Simulation summary

Task: estimate the DFT-HSE06 result for pyrite-type SiAs2 in Pa-3.
Answer: unit-cell parameter a 6.021 Å
Measurements on SiAs2 (Pa-3) find a = 6.023 Å (diffraction).

Q: What does BEEF-vdW give for spinel Sn3N4 in Fd-3m?
A: The unit-cell parameter a is 9.161 Å.
In the lab, it shows a = 9.037 Å (γ, spinel).

Q: What does r2SCAN+U+rVV10 give for orthorhombic CuGeO3 in Pmma?
A: The unit-cell parameter a is 8.215 Å, the unit-cell parameter b is 2.947 Å and the length of lattice vector c is 4.806 Å.
Experimentally, it has a = 4.796, b = 8.466, c = 2.94 Å (orthorhombic, paramagnetic undimerized, 295 K, Pbmm setting, X-ray and neutron powder diffraction, on the paper's own axes).

Task: estimate the r2SCAN+D3 result for rock-salt lanthanum monosulfide in Fm-3m.
Answer: unit-cell parameter a 5.859 Å
Experimentally, it has a = 5.84 Å (rock-salt).

Task: estimate the optB88-vdW result for P-phase sodium niobium oxide.
Answer: unit-cell parameter a 5.519 Å, unit-cell parameter b 5.593 Å and length of lattice vector c 15.534 Å
Experiment gives it a = 5.514, b = 5.562, c = 15.55 Å (diffraction, on the paper's own axes).

Q: What does revPBE give for monoclinic CsSbSe2 in P2_1/c?
A: The unit-cell parameter a is 8.488 Å, the unit-cell parameter b is 10.595 Å, the length of lattice vector c is 7.667 Å and the ∠(a, c) is 103.12 °.

Q: What does B3LYP give for orthorhombic Gd4GaSbS9 in Aea2?
A: The unit-cell parameter a is 13.764 Å, the unit-cell parameter b is 14.338 Å and the length of lattice vector c is 14.571 Å.
Experiment gives it a = 13.573, b = 13.896, c = 14.098 Å (293 K, diffraction, on the paper's own axes).

Task: estimate the vdW-DF2 result for orthorhombic LaAu in Pnma.
Answer: unit-cell parameter a 7.873 Å, unit-cell parameter b 5.057 Å and length of lattice vector c 6.170 Å
When it is measured, a = 7.605 Å (single crystal, 295 K, single-crystal X-ray diffraction, on the paper's own axes).